{"formula": "HfTiN", "sg": "Pmn21, orthorhombic", "xc": "PBEsol", "cell volume per atom [A^3/atom]": 13.6}
{"formula": "GaAlSb2", "sg": "P3m1, trigonal", "xc": "BLYP+D3", "cell volume per atom [A^3/atom]": 31.0}
{"formula": "PbMg2I6", "sg": "Cm, monoclinic", "xc": "PBE+D3(BJ)", "cell volume per atom [A^3/atom]": 36.0}
{"formula": "NbWGe2Si2", "sg": "Amm2, orthorhombic", "xc": "MACE-MPA-0 (machine-learned potential)", "cell volume per atom [A^3/atom]": 14.9}
{"formula": "Pt6TaGeSi", "sg": "P-6", "xc": "PBEsol", "cell volume per atom [A^3/atom]": 15.4}
{"formula": "ZrHO", "sg": "F-43m, cubic", "xc": "MACE-MPA-0 (machine-learned potential)", "cell volume per atom [A^3/atom]": 10.3}
{"formula": "costibite CoSbS", "sg": "Pmn21", "measured": "volume 17.15 Å³/atom (diffraction)", "xc": "PBE", "cell volume per atom [A^3/atom]": 17.6}
{"formula": "La3Sc", "sg": "Imm2, orthorhombic", "xc": "PBEsol", "cell volume per atom [A^3/atom]": 31.6}
{"formula": "Na2CoAlO4", "sg": "C2/m, monoclinic", "xc": "PBEsol", "cell volume per atom [A^3/atom]": 9.4}
{"formula": "InGa2AlSb2As2", "sg": "Cm, monoclinic", "xc": "PBE", "cell volume per atom [A^3/atom]": 28.3}
{"formula": "TaNbN2", "sg": "Pc, monoclinic", "xc": "r²SCAN", "cell volume per atom [A^3/atom]": 10.8}
{"formula": "Pb3Sn2SeTe4", "sg": "I4mm", "xc": "PBEsol", "cell volume per atom [A^3/atom]": 31.5}
{"formula": "Ag3NbTe3S", "sg": "R3m, rhombohedral", "xc": "LDA", "cell volume per atom [A^3/atom]": 28.0}
{"formula": "Tl4In4I3ClBr4", "sg": "I4mm", "xc": "MACE-MPA-0 (machine-learned potential)", "cell volume per atom [A^3/atom]": 36.6}
{"formula": "Si8GeC7", "sg": "Pm, monoclinic", "xc": "GFN1-xTB (tight binding)", "cell volume per atom [A^3/atom]": 13.0}
{"formula": "GaAlNP", "sg": "P3m1, trigonal", "xc": "PBEsol", "cell volume per atom [A^3/atom]": 15.0}
{"formula": "Ga2Al2PAs3", "sg": "R3m, rhombohedral", "xc": "MACE-MPA-0 (machine-learned potential)", "cell volume per atom [A^3/atom]": 22.8}
{"formula": "hcp La", "sg": "P63/mmc, hexagonal", "measured": "La (Fm-3m): volume 37.30 Å³/atom (diffraction)", "xc": "PET-OMat-S (machine-learned potential)", "cell volume per atom [A^3/atom]": 37.6}
{"formula": "TiSiN2O", "sg": "Cc", "xc": "PBE", "cell volume per atom [A^3/atom]": 14.4}
{"formula": "Ti6BGaSi", "sg": "P-6, hexagonal", "xc": "PBEsol", "cell volume per atom [A^3/atom]": 14.6}
{"formula": "PbC2O4", "sg": "P-1, triclinic", "xc": "rev-vdW-DF2", "cell volume per atom [A^3/atom]": 13.2}
{"formula": "WRu3O8", "sg": "P2/m, monoclinic", "xc": "PET-OMat-S (machine-learned potential)", "cell volume per atom [A^3/atom]": 11.0}
{"formula": "ScInGa2O6", "sg": "Cm, monoclinic", "xc": "PBE", "cell volume per atom [A^3/atom]": 12.5}
{"formula": "AlIn3N4", "sg": "P3m1, trigonal", "xc": "RPBE", "cell volume per atom [A^3/atom]": 14.9}